DFT (PBEsol) run on chalcopyrite magnesium silicon nitride finished: elastic Debye temperature = 833.4 K; vs experiment: MgSiN2 (Pna21): Debye temperature 900 K (polycrystal, from elastic constants)
DFT (PBEsol) run on face-centered cubic elemental magnesium finished: elastic Debye temperature = 352.2 K; vs experiment: Mg (P63/mmc): Debye temperature 406 K
DFT (PBEsol) run on LaORbSe [Pmm2] finished: elastic Debye temperature = 170.6 K
MACE-MPA-0 (machine-learned potential) run on AsB4P2Sb [Pmm2] finished: elastic Debye temperature = 530.0 K
DFT (PBEsol) run on Ga2PAs [P3m1] finished: elastic Debye temperature = 374.3 K
DFT (PBE) run on GeO6S2 [P2_1/c] finished: elastic Debye temperature = 422.4 K
revPBE run on Al2CoRu [P4/mmm] finished: elastic Debye temperature = 555.5 K
DFT (r2SCAN) run on NbRu [P4/mmm] finished: elastic Debye temperature = 326.1 K
r2SCAN+rVV10 run on As2In3P [P3m1] finished: elastic Debye temperature = 263.3 K
DFT (PBE) run on Hf3O8Zr [C222] finished: elastic Debye temperature = 351.0 K
DFT (PBEsol) run on Cd4SeSTe2 [P2/m] finished: elastic Debye temperature = 223.4 K
DFT (r2SCAN) run on GePt2SiTi2 [P-4m2] finished: elastic Debye temperature = 357.4 K
DFT (PBE) run on Al3AsPSb [P3m1] finished: elastic Debye temperature = 370.8 K
PET-MAD-S 1.6 (machine-learned potential) run on MoW [Cmmm] finished: elastic Debye temperature = 364.0 K
SevenNet-0 (machine-learned potential) run on Al3As2P [Imm2] finished: elastic Debye temperature = 399.5 K
GFN1-xTB (tight binding) run on AsIn5P4 [R3m] finished: elastic Debye temperature = 243.1 K
DFT (PBE) run on CdMg3S6Zn2 [P3m1] finished: elastic Debye temperature = 313.3 K
DFT (PBE) run on GeSi3 [P-4m2] finished: elastic Debye temperature = 515.9 K
DFT (PBEsol) run on cotunnite-type SrH2 [Pnma] finished: elastic Debye temperature = 372.5 K
DFT (r2SCAN) run on GaIn2N3 [P3m1] finished: elastic Debye temperature = 426.8 K
DFT (r2SCAN) run on CdPd [P-6m2], at the lattice parameters of AgCd finished: elastic Debye temperature = 194.5 K
DFT (PBEsol) run on Mg4SeTe3 [Pmm2] finished: elastic Debye temperature = 194.9 K
DFT (PBE) run on As5Ga3In2 [C2] finished: elastic Debye temperature = 279.6 K
DFT (PBEsol) run on C2SiTi [P3m1] finished: elastic Debye temperature = 676.5 K